[r2SCAN] VGe2 in P6222, -2% biaxial strain in the (0001) plane: lattice parameter a = 4.681 Å, c = 6.613 Å, D_calc = 7.788 g cm⁻³, mean distance to the closest neighbouring atom = 2.583 Å, shortest Ge nearest-neighbour distance = 2.581 Å, longest center-to-vertex distance in the Ge coordination polyhedron = 2.711 Å; vs measured: VGe2 (C40 (CrSi2 type), P6222): a = 4.806, c = 6.634 Å (metastable, synthesized at high pressure, X-ray powder diffraction)
[HSE06] monoclinic Nb2Se3 in P21/m, (100)-plane biaxial strain: +3.6%: average volume per atom = 21.2 Å3/atom; vs measured: unstrained Nb2Se3 (P21/m): volume = 20.02 Å³/atom (diffraction)
[r²SCAN+rVV10] orthorhombic BAsH5Br in Cmc21: average volume per atom = 14.6 Å3/atom
[LDA] cubic LiHfRhSn in F-43m: VRH Poisson's ratio = 0.284, isotropic aggregate VP = 4.876 km s⁻¹, vt (polycrystal) = 2.680 km s⁻¹, Debye temperature from elastic wave velocities = 354.8 K
[r2SCAN] MgZn2 in C2/c: shortest Zn nearest-neighbour distance = 2.694 Å, longest center-to-vertex distance in the Zn coordination polyhedron = 3.130 Å
[LDA] rhombohedral CoFe3 in R-3m: density of electronic states g(E) within roughly 0.2 eV on either side of the Fermi level = 0.867 states/eV per atom, average Fermi velocity = 3.561 10⁵ m/s, spin polarisation of the electronic states near the Fermi level = -1.55 %, highest spin magnetic moment among all atomic sites = 2.371 μB
[PBEsol] tetragonal TbPtAs in P42/mmc: D_calc = 10.79 g cm⁻³, mean distance to the closest neighbouring atom = 2.796 Å
[r2SCAN] tetragonal TaCuGa2 in P4/mmm: lattice parameter a = 3.926 Å, c = 3.783 Å, D_calc = 10.93 g cm⁻³, mean distance to the closest neighbouring atom = 2.726 Å